Calculated properties

Q: What does r2SCAN give for InMg3Sr8Ba4 (I4mm)?
A: The density of electronic states g(E) within roughly 0.4 eV on either side of the Fermi level is 1.052 states/eV per atom.

Task: estimate the HSE03 result for Co2LaSiP (I4mm).
Answer: maximum site-projected spin moment 1.160 μ_B

Task: estimate the HSE06 result for Si4C (I41/amd).
Answer: density of electronic states g(E) within roughly 0.2 eV on either side of the Fermi level 0.039 states/eV per atom

Q: What does PBEsol give for Th3P4-type Zr3N4?
A: The G_VRH is 142.1 GPa, the VRH-averaged elastic modulus E is 357.3 GPa, the elastic stiffness coefficient c11 is 436.4 GPa, the elastic stiffness coefficient c12 is 150.1 GPa, the elastic stiffness coefficient c44 is 141.3 GPa and the ν (Hill average) is 0.258.
In the lab, Zr3N4 (Pnma) shows a Young's modulus of 171.5 GPa (film, mean of five paired hardness and modulus readings).

Q: What does PET-OMAD-S (machine-learned potential) give for Sn2Ag2La (P4/nmm)?
A: The G_VRH is 15.50 GPa, the VRH-averaged elastic modulus E is 43.46 GPa, the elastic stiffness coefficient c11 is 87.01 GPa, the elastic stiffness coefficient c12 is 70.03 GPa, the elastic stiffness coefficient c13 is 61.09 GPa and the elastic stiffness coefficient c33 is 108.3 GPa.

Task: estimate the HSE06 result for Sc substituting for Nb (3-fold site) in Nb3GaC2 (P63/mmc) (1 in 24).
Answer: density of electronic states g(E) within roughly 0.4 eV on either side of the Fermi level 0.248 states/eV per atom

Task: estimate the r2SCAN result for an atomically thin sheet of CrSCl (Pmmn) (1 monolayer).
Answer: net magnetic moment μ 1.00 Bohr magnetons per atom

Q: What does SevenNet-l3i5 (machine-learned potential) give for YMn6Ge6 (P6/mmm)?
A: The volume per atom is 14.6 Å^3/atom.

Q: What does r2SCAN give for N substituting for S (site 2 of 3) in Pb2SSe (Pm) (1 in 6) (remark: doubtful: it includes the strain energy of another functional's geometry)?
A: The substitution energy is 3.68 eV.

Task: estimate the optB88-vdW result for Li2Sn2Se3 (P-1).
Answer: calculated width of the largest electronic gap close to E_F 0.259 eV and calculated energy separation between the highest filled and lowest empty states 0.259 eV

Task: estimate the PBEsol result for an I-for-Se substitution (site 2 of 4) in KAsSe2 (Cc) (1 of 16 replaced).
Answer: substitution energy 0.28 eV

Task: estimate the rev-vdW-DF2 result for GaAu4Ba2Ge3 (P-4m2).
Answer: density of electronic states g(E) within roughly 0.4 eV on either side of the Fermi level 0.469 states/eV per atom

Task: estimate the r2SCAN result for the (111) vacancy-ordered double perovskite Cs2TeCl6 surface (film thickness 18.1 Å).
Answer: E_surf 0.08 J/m2

Q: What does PBEsol give for HgZnPd12Fe2 (I4/mmm)?
A: The formation enthalpy is -0.15 eV/atom.

Task: estimate the HSE06 result for the (110) Heusler InCu2Gd surface (film thickness 4.6 Å).
Answer: density of electronic states g(E) within roughly 0.2 eV on either side of the Fermi level 0.446 states/eV per atom, spin polarization near E_F 30.50 % and maximum site-projected spin moment 7.185 μ_B

Q: What does r2SCAN+rVV10 give for neutral Co on the Zn site in Ga2ZnCoSc4 (R-3m) (32-atom supercell, referenced to the pure elements)?
A: The E_form is 0.21 eV.

Q: What does r2SCAN give for a Re-for-Cu substitution in CuBC4N4 (P-43m) (1 of 4 replaced)?
A: The total magnetic moment per cell is 2 μ_B.

Task: estimate the HSE12s+SOC result for the (100) SnGaBa2As surface (P21/m) (film thickness 22.6 Å).
Answer: electron affinity χ 2.84 eV

Task: estimate the MS2 result for Cd3Zn5Se4Te4 (R3m) (remark: doubtful: it includes the strain energy of another functional's geometry).
Answer: formation enthalpy -0.46 eV/atom

Task: estimate the r2SCAN result for a neutral In-on-Ca antisite in Ca3Pd2In3Ge (P31m) (27-atom cell, from the pure elements).
Answer: E_form 1.15 eV

Q: What does PBEsol give for a Ge-for-Al substitution in AlTa2C MAX phase (1 of 8 replaced)?
A: The lattice parameter a is 3.079 Å, the unit cell dimension c is 13.76 Å, the mean distance between the dopant and its 12 nearest neighbours is 2.945 Å and the relative change in volume per atom is -0.235 %.

Task: estimate the PBEsol result for the (010) Cd3SSe2 surface (Cc) (film thickness 12.7 Å).
Answer: electron affinity χ 4.55 eV

Task: estimate the HSE06 result for a vanadium-for-Sr substitution in rocksalt SrO (Fm-3m) (1 of 16 replaced) (remark: doubtful: it includes the strain energy of another functional's geometry).
Answer: substitution energy 1.80 eV

Q: What does r2SCAN give for a Li-for-Cu substitution in chalcopyrite GaCuS2 (I-42d) (1 of 10 replaced)?
A: The substitution energy is -1.88 eV.

Q: What does rMS-RPBEl give for a Sn-for-Si substitution (9-fold site) in hexagonal RuScSi (1 of 9 replaced)?
A: The density of electronic states g(E) within roughly 0.4 eV on either side of the Fermi level is 0.293 states/eV per atom.

Q: What does RS-DDH give for a Cu-for-Hf substitution in HfGeO4 (I41/a) (1 of 8 replaced) (remark: doubtful: the run may have ended in a false, metastable or unconverged electronic or spin state)?
A: The calculated width of the largest electronic gap close to E_F is 3.725 eV, the calculated energy separation between the highest filled and lowest empty states is 0.483 eV, the total magnetic moment per cell is 1 μ_B and the maximum site-projected spin moment is 1.085 μ_B.

Q: What does PBEsol give for the (100) ordered Mn2Ga0.5Al0.5 surface (Cmmm) (film thickness 7.8 Å) (remark: doubtful)?
A: The E_surf is 2.28 J/m2.

Task: estimate the PBEsol result for UOS (P4/nmm).
Answer: maximum site-projected spin moment 1.556 μ_B
As measured, it has an ordered moment of 2 μB (PbFCl type, for U).

Q: What does r2SCAN+rVV10 give for a neutral vacancy on the Fe sublattice in Ir6FeMo (P4/mmm) (32 atoms per supercell) (remark: not the ground state)?
A: The density of electronic states g(E) within roughly 0.4 eV on either side of the Fermi level is 0.745 states/eV per atom, the spin polarization near E_F is 14.01 %, the total magnetic moment per cell is 10.93 μ_B and the maximum site-projected spin moment is 3.329 μ_B.

Task: estimate the PBEsol result for the (010) RhRuTe4 surface (P21/c) (film thickness 12.8 Å).
Answer: vacuum work function 4.55 eV

Task: estimate the PBEsol result for W substituting for Mo in NbMoCr4 (F-43m) (1 in 4).
Answer: substitution energy -0.13 eV

Q: What does r2SCAN+SOC give for the (110) WTaSi4 surface (P4/mmm) (film thickness 6.8 Å)?
A: The density of electronic states g(E) within roughly 0.2 eV on either side of the Fermi level is 0.644 states/eV per atom.